First-principles data

cubic lanthanum monohydride (space group Fm-3m) by r2SCAN+rVV10 -> spin polarisation of the current, negative for the minority spin 0.0 %, root-mean-square Fermi velocity 5.69 10⁵ m/s, lowest plasma frequency of any direction 4.13 eV, resistivity times mean free path 16.6 10⁻¹⁶ Ω m², resistivity times mean free path, along the best axis 16.6 10⁻¹⁶ Ω m², resistivity times mean free path, along the worst axis 16.6 10⁻¹⁶ Ω m²
D019 Mg0.25Cd0.75 (space group P63/mmc) by r2SCAN meta-GGA -> volume 21 Å³/atom [experiment: volume = 21.22 Å³/atom (diffraction)]
rhombohedral NaSr3BiO6 (space group R-3c) by r2SCAN meta-GGA -> magnetic moment 0.0 μB/atom
orthorhombic NaBP2O7 (space group Aem2) by r2SCAN+rVV10 -> volume 14 Å³/atom
cubic MgPd3H (space group Pm-3m) by PET-OMAD, quasi-harmonic to first order, on a structure that the potential relaxed and DFT didn't -> mean linear thermal expansion at 300 K by a learned potential 15.7 10⁻⁶/K, mean linear thermal expansion from 300 to 1000 K by a learned potential 18.0 10⁻⁶/K, mean Grüneisen parameter at 300 K by a learned potential 2.27, thermal pressure coefficient at 300 K by a learned potential 6.50 MPa/K, thermal expansion along a at 300 K by a learned potential 15.7 10⁻⁶/K, thermal expansion along b at 300 K by a learned potential 15.7 10⁻⁶/K
trigonal CaMg2Sb2 (space group P-3m1) by PET-OMAD, quasi-harmonic to first order (on a structure that the potential relaxed and DFT didn't) -> mean linear thermal expansion at 300 K by a learned potential 16.8 10⁻⁶/K, mean Grüneisen parameter at 300 K by a learned potential 1.39, thermal expansion along a at 300 K by a learned potential 10.8 10⁻⁶/K, thermal expansion along b at 300 K by a learned potential 10.8 10⁻⁶/K, thermal expansion along c at 300 K by a learned potential 28.8 10⁻⁶/K
trigonal YScCCl2 (space group P3m1) by HSE06+D3 -> formation energy -1.8 eV/atom
tetragonal ordered SrIn2.5Al0.5 (space group P4/mmm), wavelength: 532, thickness: 10 by PBEsol, for the best-conducting or the mean polarisation -> energy of the lowest plasmon for the best-conducting or the mean polarisation 11.30 eV
monoclinic LiVMo3O12 (space group Pm) by r2SCAN+rVV10 -> volume 12 Å³/atom
monoclinic Rb2NbVO6 (space group P21/m) by DFT (PBEsol) -> volume 17 Å³/atom
monoclinic ZrTi2S6 (space group C2/m), nonmagnetic calculation by r2SCAN+rVV10 -> volume 20 Å³/atom
tetragonal Li3CuGeS4 (space group P-42m) by HSE06 hybrid DFT -> calculated least direct gap 1.64 eV
hexagonal Ni2SbTe (space group P-6m2) by phonons alone in PBEsol, at 300 K -> mean free path of electrons at 300 K 8.0 nm
orthorhombic Ba2Bi3 (space group Immm) by r2SCAN+rVV10 -> mean linear thermal expansion at 300 K in the full quasi-harmonic approximation by r2SCAN 24.0 10⁻⁶/K, share of the other modes' expansion at 300 K that stiffening modes cancel, by r2SCAN 0.0 %
monoclinic AgPb2Hg2O6 (space group C2/m) by r2SCAN meta-GGA -> density 8.30 g/cm³, cohesive energy 3.02 eV/atom, states at Fermi level 0.119 per eV per atom
monoclinic Cs4Th3O8 (space group C2/m) by r2SCAN meta-GGA -> density 6.41 g/cm³, cohesive energy 5.74 eV/atom
tetragonal LaReRuSi2 (space group I-4m2) by r2SCAN meta-GGA -> density 8.79 g/cm³, energy above competing phases 93 meV/atom, cohesive energy 6.09 eV/atom, states at Fermi level 0.58 per eV per atom
cubic ScPdCu4 (space group F-43m) by DFT (PBEsol) -> product of λ and the phonons' mean square energy 141 meV², logarithmic mean energy of the phonons that couple 17.8 meV
monoclinic LuBi2ReO8 (space group C2) by r2SCAN meta-GGA -> formation energy -1.9 eV/atom
rhombohedral Pd2Cu2Zn3Sn (space group R-3m), wavelength: 800, thickness: 10 by DFT (PBEsol) -> least plasma energy over polarisations 7.49 eV, reflectance at 800 nm 90 %, plasmonic quality −ε1/ε2 at 800 nm 4.00, lightness L* 76, redness a* 10, yellowness b* 5
RbAgBi2O4 (space group C2/m) by r2SCAN meta-GGA -> electronic permittivity by r2SCAN 4.31
trigonal calcium magnesium nitride (space group P-3m1) by r2SCAN meta-GGA -> formation energy -1.0 eV/atom
FeGaAs2 (space group I-42d) by r2SCAN meta-GGA -> density-of-states mass of the electrons 1.36 mₑ, electron mass in the lightest direction 0.86 mₑ, electron mass in the heaviest direction 6.35 mₑ, electrons' distance to the next band at their edge 0.13 eV, density-of-states mass of the holes 1.89 mₑ, hole mass in the lightest direction 0.56 mₑ
orthorhombic ordered Ta0.4Nb0.6 (space group Fmmm) by r2SCAN meta-GGA -> formation energy 0.0 eV/atom
tetragonal NbGaAl2 (space group I4/mmm) by r2SCAN meta-GGA -> magnetic moment 0.0 μB/atom
hexagonal ordered Hf0.5Zr0.5 (space group P-6m2) by PBEsol, at 300 K with vibrations -> volume at 300 K with vibrations by PBEsol 22.17 Å³ per atom
monoclinic LiIn2Te3I (space group Cm) by r2SCAN+rVV10 -> static dielectric constant 9
tetragonal K3BC2N2 (space group I4/mmm) by r2SCAN+rVV10 -> density 2.09 g/cm³, energy above competing phases 344 meV/atom, cohesive energy 4.48 eV/atom
Mg6PdAl2 (space group P-62m), compare: mixture by PBE against the same mixture -> energy in PBE above the mixture of its competing phases 49 meV per atom
Lu7Zr3Sb7 (space group P4/nmm) by r2SCAN+rVV10, from the Fermi surface -> mean plasma frequency 2.36 eV
tetragonal InBP2O8 (space group I-4) by r2SCAN, static, by perturbation theory -> powder-averaged static d 1.63 pm/V, largest static d for like polarisations 2.22 pm/V
MgTiO(PO4)F (space group P212121) by r2SCAN meta-GGA -> formation energy -3.0 eV/atom